{"formula": "Ba3Be3As2PH3", "sg": "R3", "xc": "PBEsol", "volume per atom [A^3/atom]": 17.4}
{"formula": "Cs2ScO6Cl", "sg": "Fm-3m, No. 225", "xc": "optB88-vdW", "ΔH_f [eV atom⁻¹]": -0.98}
{"formula": "titanium vanadium carbide TiVC", "sg": "Pmn2_1, No. 31", "xc": "r2SCAN", "EPC constant λ": 0.357, "electron mean free path at 300 K [nm]": 4.796}
{"formula": "HfPdZn2 intermetallic", "sg": "F-43m, No. 216", "xc": "RPA@r²SCAN", "ΔH_f [eV atom⁻¹]": -0.41}
{"formula": "η-AuSn4", "sg": "Ccce, No. 68", "case": "uniaxial strain ∥ [100]: +1.6%", "xc": "r2SCAN", "wavenumber of the lowest-lying optical phonon at the Brillouin zone centre (negative if imaginary) [cm^-1]": 30.02}
{"formula": "PtS2Cl2", "sg": "C2/m", "case": "+2.4% uniaxial strain along [010]", "xc": "HSE06+D3", "remark": "without LO-TO splitting", "highest Γ-point phonon frequency [cm^-1]": 491}
{"formula": "TaZr2Mo5", "sg": "I4/mmm", "xc": "HSE06", "compression modulus [GPa]": 199}
{"formula": "In4AlPAs4", "sg": "R3m, No. 160", "case": "uniaxial strain ∥ [11-20]: -2%", "xc": "r2SCAN", "volume per atom [A^3/atom]": 26.5}
{"formula": "Ta3Ru2In3", "sg": "P-62m", "xc": "SCAN+rVV10", "ΔH_f [eV atom⁻¹]": -0.14}
{"formula": "tin molybdenum sulfide SnMoS4", "sg": "Cm, No. 8", "case": "+4.5% (100) biaxial strain", "xc": "TM", "N(E) within ~0.2 eV of E_F [states/eV per atom]": 0.367}
{"formula": "HfV3Ru4 intermetallic", "sg": "P4/mmm, No. 123", "xc": "optB88-vdW", "magnetic moment per atom [μ_B/atom]": 0.24}
{"formula": "ScCoZn intermetallic", "sg": "Imma, No. 74", "xc": "PBEsol", "compression modulus [GPa]": 132}
{"formula": "MgHgGe2As4", "sg": "I-4", "case": "+2.4% uniaxial strain along [001]", "xc": "PBEsol", "strain energy [meV atom⁻¹]": 1.899, "uniaxial tensile stress (negative in compression) [GPa]": 1.030}
{"formula": "IrNiCu4 intermetallic", "sg": "P4/mmm, No. 123", "xc": "LDA", "N(E) within ~0.4 eV of E_F [states/eV per atom]": 0.826}
{"formula": "Cd2Zn2STe3", "sg": "Pmm2, No. 25", "xc": "PBEsol", "CBM effective mass [mₑ]": 0.08}
{"formula": "francium indium telluride FrInTe2", "sg": "P6_3/mmc, No. 194", "xc": "PET-MAD-S 1.6 (machine-learned potential)", "volume per atom [A^3/atom]": 38.3}
{"formula": "barium calcium zinc germanide BaCa3Zn4Ge4", "sg": "C2/m, No. 12", "xc": "r2SCAN", "Ba–neighbour distance averaged over the 12 closest atoms [Å]": 3.403, "Ca–neighbour distance averaged over the 12 closest atoms [Å]": 3.265}
{"formula": "thallium indium sulfide TlInS", "sg": "Cmcm, No. 63", "case": "-2.4% (001) biaxial strain", "xc": "PET-OMAD-S (machine-learned potential)", "volume per atom [A^3/atom]": 25.5}
{"formula": "hafnium tin zirconium carbide HfSn3Zr4C2", "sg": "Fmmm, No. 69", "xc": "PBEsol", "Debye characteristic temperature from elastic data [K]": 235.4}
{"formula": "SrIn2O4", "sg": "Pnma", "case": "+2.4% uniaxial strain along [001]", "xc": "r²SCAN+rVV10", "volume per atom [A^3/atom]": 13.3, "experiment": "unstrained SrIn2O4 (Pnma): volume 13.10 Å³/atom (diffraction)"}
{"formula": "iridium tin telluride IrSnTe", "sg": "P2_1/c, No. 14", "xc": "PET-OMat-S (machine-learned potential)", "remark": "without LO-TO splitting", "highest Γ-point phonon frequency [cm^-1]": 222}
{"formula": "SrHfP2O8", "sg": "P-3, No. 147", "xc": "HSE06", "volume per atom [A^3/atom]": 14.1}
{"formula": "RhPd2In3 intermetallic", "sg": "P4/mmm, No. 123", "xc": "HSEsol+SOC", "volume per atom [A^3/atom]": 16.6}
{"formula": "aluminum lead phosphide AlPbP", "sg": "P3m1, No. 156", "xc": "SCAN+rVV10", "volume per atom [A^3/atom]": 25.4}